Computed values

niobium monoarsenide (NbAs) (I4₁md); PET-OMat-S (machine-learned potential) (remark: without LO-TO splitting); highest-frequency Γ mode without LO–TO splitting: 270 cm⁻¹; vs observed: highest zone-centre phonon 268.2 cm⁻¹ (non-centrosymmetric body-centred tetragonal (NbAs type), single crystal, 300 K, polarized micro-Raman)
TiNb₂Al (P4₂/mmc); PET-OMat-S (machine-learned potential) (remark: without LO-TO splitting); highest-frequency Γ mode without LO–TO splitting: 291 cm⁻¹
Mn₂CoPt (P4/mmm); PET-OMat-S (machine-learned potential) (remark: without LO-TO splitting); highest-frequency Γ mode without LO–TO splitting: 265 cm⁻¹
Bi2S2Te (I4/mmm); PBEsol (remark: without LO-TO splitting); highest-frequency Γ mode without LO–TO splitting: 287 cm⁻¹
BaPdS₃ (P6₃/mmc); PBEsol (remark: without LO-TO splitting); highest-frequency Γ mode without LO–TO splitting: 339 cm⁻¹
Zr₂VAu (P4/mmm); PBEsol (remark: without LO-TO splitting); highest-frequency Γ mode without LO–TO splitting: 224 cm⁻¹
C₁₀H₂₄Cu₂N₄O₈ (P-1), at 2 GPa; r²SCAN+D3(BJ) (remark: not the ground state; without LO-TO splitting); highest-frequency Γ mode without LO–TO splitting: 3199 cm⁻¹
TaW₈ (I4/mmm); EAM (force field) (remark: without LO-TO splitting); highest-frequency Γ mode without LO–TO splitting: 206 cm⁻¹
Nb₂MoIr (Fm-3m); HSE06 (remark: without LO-TO splitting); highest-frequency Γ mode without LO–TO splitting: 229 cm⁻¹
sodium orthotantalate (Na₃TaO₄) (I-42m); MACE-MPA-0 (machine-learned potential) (remark: without LO-TO splitting); highest-frequency Γ mode without LO–TO splitting: 790 cm⁻¹
rock-salt titanium(III) nitride (Fm-3m); GFN1-xTB (tight binding) (remark: without LO-TO splitting); highest-frequency Γ mode without LO–TO splitting: 286 cm⁻¹
Ba₂IrNiO₆ (Fm-3m); PBEsol (remark: doubtful; without LO-TO splitting); highest-frequency Γ mode without LO–TO splitting: 683 cm⁻¹
Sn2BiTeSe3 (C2); SevenNet-0 (machine-learned potential) (remark: without LO-TO splitting); highest-frequency Γ mode without LO–TO splitting: 143 cm⁻¹
C14H10 (P21), at 3 GPa; r²SCAN+D3(BJ) (remark: without LO-TO splitting); highest-frequency Γ mode without LO–TO splitting: 3251 cm⁻¹; vs observed: C14H10 (P21) at ambient pressure: highest zone-centre phonon 3088 cm⁻¹ (295 K, Raman scattering)
Cu₂Co₂In₃Sn (Pmm2); MACE-MPA-0 (machine-learned potential) (remark: without LO-TO splitting); highest-frequency Γ mode without LO–TO splitting: 202 cm⁻¹
Sn₃Si₂GeN₈ (Cm), at 10 GPa; r²SCAN (remark: without LO-TO splitting); highest-frequency Γ mode without LO–TO splitting: 940 cm⁻¹
Rb₂MnI₄ (I4/mmm); MACE-MPA-0 (machine-learned potential) (remark: not the ground state; without LO-TO splitting); highest-frequency Γ mode without LO–TO splitting: 105 cm⁻¹
LiAlTe2 (I-42d), on the lattice of LiGaTe2; PBEsol (remark: without LO-TO splitting); highest-frequency Γ mode without LO–TO splitting: 339 cm⁻¹
ZrBi (P213); PBEsol (remark: without LO-TO splitting); highest-frequency Γ mode without LO–TO splitting: 186 cm⁻¹
BaNiS₂O₈ (R-3); SevenNet-0 (machine-learned potential) (remark: without LO-TO splitting); highest-frequency Γ mode without LO–TO splitting: 1085 cm⁻¹
Tl4F3Br (Pmmm); SevenNet-l3i5 (machine-learned potential) (remark: without LO-TO splitting); highest-frequency Γ mode without LO–TO splitting: 195 cm⁻¹
LuOH (F-43m); PBEsol (remark: without LO-TO splitting); highest-frequency Γ mode without LO–TO splitting: 1107 cm⁻¹
Ga₂SiO (I-42d); SevenNet-l3i5 (machine-learned potential) (remark: without LO-TO splitting); highest-frequency Γ mode without LO–TO splitting: 288 cm⁻¹
AlGa₃Sb₂As₂ (R3m); PBEsol (remark: without LO-TO splitting); highest-frequency Γ mode without LO–TO splitting: 324 cm⁻¹
tetrafluorobenzene (C₆H₂F₄) (P2₁/c), at 4 GPa; r²SCAN+D3(BJ) (remark: without LO-TO splitting); highest-frequency Γ mode without LO–TO splitting: 3291 cm⁻¹
RuInO₄ (P2₁/c); MACE-MPA-0 (machine-learned potential) (remark: without LO-TO splitting); highest-frequency Γ mode without LO–TO splitting: 635 cm⁻¹
HfPt₂S₂Se₄ (Cm); PET-OMat-S+D3(BJ) (machine-learned potential) (remark: without LO-TO splitting); highest-frequency Γ mode without LO–TO splitting: 334 cm⁻¹
MoCo₃B₂ (P6/mmm); PBEsol (remark: without LO-TO splitting); highest-frequency Γ mode without LO–TO splitting: 779 cm⁻¹
CrAuPd₆ (P4/mmm); MACE-MPA-0 (machine-learned potential) (remark: not the ground state; without LO-TO splitting); highest-frequency Γ mode without LO–TO splitting: 192 cm⁻¹
Nb₃Pb₂ (P4/mbm); PET-OMat-S (machine-learned potential) (remark: without LO-TO splitting); highest-frequency Γ mode without LO–TO splitting: 208 cm⁻¹
PuRu (Pm-3m), +1.6% uniaxial strain along [110]; PBEsol (remark: doubtful; without LO-TO splitting); highest-frequency Γ mode without LO–TO splitting: 124 cm⁻¹
Pd₄AuIn (C2/m); PET-OMAD-S (machine-learned potential) (remark: without LO-TO splitting); highest-frequency Γ mode without LO–TO splitting: 198 cm⁻¹